How well do first-principles methods describe C12H8S4 (P-1)?

Volume
- calculated, r²SCAN+rVV10: 11.54 Å³/atom
- experiment: 11.93 Å³/atom (140 K, diffraction)